DFT results

| formula | symmetry | system | theory | remark | result | experiment |
|---|---|---|---|---|---|---|
| AgCrMn3O8 | C2/m | - | HSE06 hybrid DFT | - | magnetization M 0.00 μB per atom | - |
| ordered Hf0.8Ti0.2S0.4Se1.6 | P3m1 | - | r2SCAN+D3(BJ) | - | volume per atom 24.0 A^3/atom | - |
| hexagonal La2O2S | P-3m1 | +2.25% shear strain between [11-20] and [1-100] | HSE06@PBE | - | calculated E_gap 4.44 eV | - |
| Ta6BSi2 | P-62m | - | rSCAN | - | average DOS within approximately ±0.2 eV of the Fermi level 0.937 states/eV per atom | - |
| Al3P2As | I-4m2 | - | DFT (PBE) | - | isotropic aggregate VS 4.005 km/s; θD^el 475.0 K | - |
| BaZnSeTe | R3m | - | MACE-MPA-0 (machine-learned potential) | - | volume per atom 30.8 A^3/atom | - |
| wurtzite AlN | - | -1.5% biaxial strain in the (0001) plane | r2SCAN+rVV10 | - | E_strained − E_unstrained 7.761 meV per atom; avg. in-plane stress (+ = tension) -7.903 GPa | - |
| WMnFe4 | P63mc | - | DFT (PBEsol) | - | magnetization M 0.98 μB per atom | - |
| MgZnO2 | R-3m | -1% biaxial strain in the (0001) plane | rigid-ion Morse (force field) | - | E_strained − E_unstrained 2.204 meV per atom; avg. in-plane stress (+ = tension) -3.865 GPa | - |
| Pb2ZrTiO6 | R3m | -1% uniaxial strain along [0001] | PET-MAD-S 1.6 (machine-learned potential) | - | E_strained − E_unstrained 0.739 meV per atom; uniaxial stress (tension positive) -1.731 GPa | - |
| MgSe | R3m | - | DFT-LDA | - | heat of formation -1.24 eV atom⁻¹ | MgSe (phase not stated): formation enthalpy = -272.9 kJ/mol, or -1.414 eV/atom |
| Sb2WO6 | Aea2 | +4.5% biaxial strain in the (010) plane | DFT (PBEsol) | doubtful | hole conductivity effective mass (directional harmonic mean) 3.687 m₀; E_strained − E_unstrained 10.83 meV per atom | - |
| cobalt chromium oxide (CoCrO4) | Pnma | +1.5% shear strain between [001] and [100] | DFT (PBEsol) | - | ⟨dNN⟩ 1.706 Å; shortest Cr–neighbor distance in the first coordination shell 1.639 Å; longest center-to-vertex distance in the Cr coordination polyhedron 1.729 Å | - |
| ordered Hf0.75Ti0.25O2 | P4/mmm | at 20 GPa | DFT (PBE) | - | calculated E_gap 1.57 eV | - |
| BaPbHf2O6 | Cm | - | PBE0@PBE | - | calculated E_gap 5.94 eV | - |
| skutterudite Ru4LaP12 | - | -0.5% uniaxial strain along [001] | r2SCAN+D3(BJ)-ATM | - | average DOS within approximately ±0.4 eV of the Fermi level 0.196 states/eV per atom; E_strained − E_unstrained 0.300 meV per atom; uniaxial stress (tension positive) -1.310 GPa | - |
| CuScOS | Pmm2 | - | r2SCAN meta-GGA | without LO-TO splitting | maximum zone-center phonon frequency (no LO-TO splitting) 465 1/cm | - |
| Ni2Ge | Pnma | - | PBEsol+SOC | - | average DOS within approximately ±0.4 eV of the Fermi level 0.491 states/eV per atom | - |
| HgS | P63mc | - | DFT (PBEsol) | - | volume per atom 25.8 A^3/atom | HgS (F-43m): volume = 25.05 Å³/atom (diffraction) |
| BiCuC2O6 | R-3 | - | SevenNet-0 (machine-learned potential) | - | lowest zone-center optical phonon frequency (negative if imaginary) 69.79 1/cm | - |
| AgCu5I6 | Pm | -0.75% uniaxial strain along [010] | SevenNet-l3i5 (machine-learned potential) | - | volume per atom 29.1 A^3/atom | - |
| lanthanum bismuth aluminum oxide (La2BiAlO6) | P4/mmm | - | PET-OMat-S (machine-learned potential) | - | volume per atom 14.5 A^3/atom | - |
| TiTaRuAg | F-43m | at 2 GPa | optB86b-vdW | - | volume per atom 16.0 A^3/atom | - |
| Si2CGe | R3m | +0.5% biaxial strain in the (0001) plane | DFT (PBE) | - | relative change in the (0001) interplanar spacing -0.243 % | - |
| sodium zinc phosphide (NaZnP) | P4/nmm | - | revPBE | doubtful: it includes the strain energy of another functional's geometry | heat of formation -0.40 eV atom⁻¹ | - |
| Y2O3 | R-3c | - | DFT (PBEsol) | - | a 5.753 Å; unit-cell edge length c 14.94 Å; ρ_calc 5.254 g cm⁻³; ⟨dNN⟩ 2.223 Å | Y2O3 (bcc, Ia-3): density = 5.03 g/cm³ |
| tantalum tungsten oxide (TaWO4) | Cmmm | at 5 GPa | DFT (PBE) | doubtful | average DOS within approximately ±0.2 eV of the Fermi level 0.418 states/eV per atom | - |
| aphthitalite (K1.5Na0.5SO4) | - | - | DFT (PBE) | - | volume per atom 15.1 A^3/atom | volume = 14.59 Å³/atom (diffraction) |
| alpha-V2O5 | - | - | LAK | - | volume per atom 12.7 A^3/atom | volume = 12.80 Å³/atom (292 K, diffraction) |
| AlB3N4 | R3m | at 4.5 GPa | GFN1-xTB (tight binding) | - | volume per atom 7.1 A^3/atom | - |
| cesium nickel gold fluoride (Cs2NiAuF6) | Fm-3m | - | DFT (PBEsol) | - | magnetization M 0.10 μB per atom | - |
| ordered Cd0.5Zn0.5Cl2 | - | 2D form, +2% biaxial strain in its plane | r2SCAN meta-GGA | - | electron affinity χ 3.74 eV | - |